DFT results

crystal & symmetry & case & lab value & method & remark & result \\
\hline
CaTaB$_{4}$ & No. 191 & - & - & r2SCAN meta-GGA & - & volume 10 Å³ per atom \\
RbSi3P3 & Cmc21 & - & - & r²SCAN+rVV10 & - & total magnetic moment per atom 0.0 μB per atom \\
ZnZrF$_{6}$ & No. 148 & - & - & BEEF-vdW & - & volume 16 Å³ per atom \\
CsBi$_{2}$F$_{7}$ & No. 15 & - & - & r2SCAN meta-GGA & - & ρ$_{calc}$ 6.50 g/cm3; ΔE vs. competing phases 5 meV atom⁻¹; cohesive energy E$_{c}$ 3.85 eV atom⁻¹ \\
10^17 cm⁻³ Cd-doped GaSe from growth at 650 °C and anion share 1 & - & - & - & VASP (PBEsol) & - & base-10 logarithm of the hole concentration per cm³ 16.94; log10 of the number of compensating elementary charges per cm³ 15.2; supersaturation Δμ -0.110 eV \\
Ga$_{4}$As$_{3}$Sb under +0.3% strain & - & - & - & DFT (PBEsol) & - & energy above the parent binary compounds 25.4 meV atom⁻¹ \\
β-Li$_{3}$BN$_{2}$ & - & - & Li3BN2 (P42/mnm): formation enthalpy -534.5 kJ/mol, or -0.9233 eV/atom (high-temperature oxide melt drop solution calorimetry) & r2SCAN meta-GGA & - & formation energy -1.0 eV atom⁻¹ \\
Nb$_{2}$O$_{4}$BrCl & No. 31 & - & - & r2SCAN meta-GGA & - & total magnetic moment per atom 0.0 μB per atom \\
AgSc$_{2}$PTe$_{2}$ & No. 160 & - & - & r²SCAN+rVV10 & - & volume 25 Å³ per atom \\
Ni$_{7}$Ga$_{8}$ & No. 221 & - & - & r2SCAN meta-GGA & - & total magnetic moment per atom 0.0 μB per atom \\
SnSe, doped with 10^19 cm⁻³ Na, grown at 700 °C with anion share 1 & - & - & - & VASP (PBEsol with hybrid band edges) & in holes, at the solubility limit & log10 of the doping limit per cubic centimeter 20.44 \\
10^19.6 cm⁻³ Li-doped SnO from growth at 700 °C and anion share 1 & - & - & - & our DFT code (r²SCAN) & - & base-10 logarithm of the hole concentration per cm³ 19.62; supersaturation Δμ -0.204 eV \\
(0001) NiCuSb$_{2}$ surface & No. 164 & ISPIN = 1 & - & DFT (PBE) & - & work function 4.2 eV \\
anorpiment (As2S3) & P-1 & - & - & r²SCAN+rVV10 & - & total magnetic moment per atom 0.0 μB per atom \\
MoNi6Si & Cmmm & - & - & r2SCAN meta-GGA & - & formation energy -0.2 eV atom⁻¹ \\
CaGeN2 & I-42d & - & - & r2SCAN meta-GGA & - & ρ$_{calc}$ 4.45 g/cm3; cohesive energy E$_{c}$ 4.68 eV atom⁻¹ \\
NaLaSe$_{2}$ & No. 166 & - & - & the study of doping limits (r²SCAN+rVV10, against HSE06's band edges) & - & p-type pinning level E$_{pin}$ − E$_{VBM}$ 0.64 eV; CBM energy minus n-type Fermi-level pinning energy -0.13 eV \\
Li$_{6}$Al$_{2}$GeO$_{8}$ & No. 2 & - & - & r2SCAN meta-GGA & - & total magnetic moment per atom 0.0 μB per atom \\
Li$_{5}$O$_{2}$(OH) & No. 8 & - & - & r2SCAN meta-GGA & - & computed VBM–CBM gap 4.6 eV \\
rutile-type CrO$_{2}$ & - & - & - & r2SCAN meta-GGA & - & computed VBM–CBM gap 0.0 eV \\
HfZrBi & No. 129 & - & - & r²SCAN+rVV10 & - & volume 24 Å³ per atom \\
V$_{O3}$ (threefold site) with one Al neighbor in 5 nm of HfO$_{2}$ over 3.6 nm of SiO$_{2}$ & - & - & - & HSE06 defect levels and relaxation energies in a Poisson and trap-rate device model & - & MW 3.60 V; log10 of the retention time in seconds 6.69; base-10 logarithm of the erase time t$_{erase}$ in s -2.38 \\
10^18.25 cm⁻³ Be-doped BP from growth at 1100 °C and anion share 1 & - & - & - & VASP (PBEsol with hybrid band edges) & in holes, at the solubility limit & log10 of the doping limit per cubic centimeter 18.03 \\
Si: silicon with 1 Li and 1 H added, and 1 Si removed, in charge state −2, structure 03c713 & - & - & - & our DFT code (PBEsol) & - & energy relative to the starting structure -0.34 eV \\
GaP layer with thickness d = 1.4 µm and doping N = 1.5·10¹⁶ cm⁻³ & - & - & - & DFT (PBEsol) & - & energy above the parent binary compounds 0.0 meV atom⁻¹ \\
Tl$_{4}$SiO$_{4}$ & No. 82 & - & - & HSE06 hybrid DFT & - & computed VBM–CBM gap 3.0 eV \\
Cr³⁺-activated K$_{2}$NaAlF$_{6}$ under 8 GPa & - & - & - & embedded-cluster CASCI(3,5) on r²SCAN orbitals & - & ²E energy above the ground state 1.961 eV; Stokes shift energy of the ⁴T_2 level 0.297 eV; luminescence photon energy ħω_em 1.770 eV \\
Zr$_{3}$Cu$_{5}$Al$_{3}$ & No. 156 & - & - & r2SCAN meta-GGA & - & total magnetic moment per atom 0.0 μB per atom \\
KPb3F7 & R3m & - & - & r2SCAN meta-GGA & - & volume 19 Å³ per atom \\
VCoAs & No. 62 & - & - & r2SCAN meta-GGA & - & total magnetic moment per atom 0.0 μB per atom \\
B2 PdCu & Pm-3m & - & - & DFT (PBE) & - & ρ$_{calc}$ 10.30 g/cm3; ΔE vs. competing phases -24 meV atom⁻¹; cohesive energy E$_{c}$ 3.73 eV atom⁻¹; DOS(E$_{F}$) 0.69 per eV per atom \\
AlVMoO$_{7}$ & No. 2 & - & AlVMoO7 (Pnma): volume 13.97 Å³/atom (293 K, diffraction) & r2SCAN meta-GGA & - & volume 13 Å³ per atom \\